* Li2ZnSi (P-3m1, No. 164), aluminum substitutional on zinc, on 1 of 18 sublattice sites: hybrid DFT (HSE06) DOS near EF (about ±0.4 eV) 0.059 states/eV per atom
* ZnInNO (Pmc2_1, No. 26): HISS+SOC calculated energy band gap 1.84 eV
* Bi4MoWO12 (Cm): hybrid DFT (HSE06) calculated energy band gap 2.69 eV; vs observed: Bi4MoWO12 (alloy, Pca21): band gap 2.59 eV (diffuse reflectance)
* Ti5Co4Al (P4/mmm), (110) surface, 4.1 Å film: EAM (force field) surface energy 1.62 J/m2
* NiCu3 (I4/mmm, No. 139), (100) surface, film thickness 7.1 Å: hybrid DFT (HSE06) (remark: doubtful: it includes the strain energy of another functional's geometry) surface energy 1.61 J/m2
* Pd9CuIn2 (P4/mmm, No. 123), neutral palladium vacancy defect (site 1 of 4), 24-atom supercell: rVV10 DOS near EF (about ±0.4 eV) 0.802 states/eV per atom
* Cs2VF6 (Fm-3m, No. 225): DFT (r2SCAN) unit-cell edge length a 8.979 angstrom; vs observed: a = 9.03 Å (K2PtCl6 type)
* Ga6N3P2As (C222, No. 21), mercury substitutional on gallium (site 2 of 2), 8.33% Hg doping: DFT (r2SCAN) unit-cell edge length a 5.095 angstrom, cell parameter along the b axis 14.90 angstrom, lattice parameter c 5.049 angstrom, mean distance between the dopant and its 2 nearest neighbours 2.263 angstrom, volume change per atom 2.438 %